DFT results

Compound; Symmetry; Case; Method; Volume [Å³ per atom]; expt.
tetragonal Cr₃Ti₄; I4/mmm; -; PBEsol; 14.0; -
hexagonal Hf₄ZnC₃; P6₃/mmc; -; PBEsol; 14.1; -
Au8Ag3; C2/m; -; HSE06; 17.6; -
Ag4TeF2; I4/mmm; -; HSE06+D3; 24.1; -
orthorhombic CClF₃; Cmc2₁; pressure: 3 GPa; HSE06+D3; 13.5; -
triclinic C₁₆H₁₁ClO; P1; (001)-plane biaxial strain: +1%; rVV10; 10.0; unstrained C16H11ClO (P1): volume = 10.22 Å³/atom (100 K, diffraction)
orthorhombic WCrOs; Imma; -; PBEsol; 13.8; -
rhombohedral MgO; R3m; -; vdW-DF; 12.6; MgO (Fm-3m): volume = 9.33 Å³/atom (298 K, diffraction)